Within DFT (r2SCAN), Al3Pd5 [Pbam] is found to have a density of states within about 0.4 eV of the Fermi energy of 0.298 states/eV per atom.

ZnTe [P63mc] (at 2 GPa) was studied in DFT-PBEsol, where its average volume per atom equals 26.9 Å³ per atom. Experimentally, ZnTe (F-43m) at ambient pressure has a volume of 28.08 Å³/atom (diffraction).

InAuSr4N2 [Amm2] (under uniaxial strain of +3.6% in the [100] direction) was studied in DFT-PBEsol, where its average volume per atom equals 24.5 Å³ per atom.

NiO [Fm-3m] (-2% isotropic strain within the (110) plane) was studied in DFT-PBE, where its calculated band gap equals 0.00 eV. Experiment gives unstrained NiO (rocksalt (cubic), Fm-3m) a band gap of 4.3 eV.

Within vdW-DF-C09, AuSrAs [P63/mmc] is found to have a frequency of the lowest Γ-point optical mode (negative values denote imaginary frequencies) of 41.54 cm⁻¹.

Within DFT-PBEsol, ZnPbSSe [R3m] is found to have a calculated minimum direct band gap of 1.440 eV.

Within DFT (LDA), ThIr [Cmcm] is found to have a density of states within about 0.2 eV of the Fermi energy of 0.589 states/eV per atom and a mean Fermi velocity ⟨vF⟩ of 6.192 10⁵ m/s.

Within DFT-PBE, a sheet of ZrSeS is found to have a mean nearest-neighbour distance of 2.614 Å, a z_max − z_min of the atomic positions of 3.233 Å, a cell length a of 6.476 Å, a b lattice parameter of 11.22 Å and an average distance from the Zr site to its 6 nearest neighbors of 2.640 Å.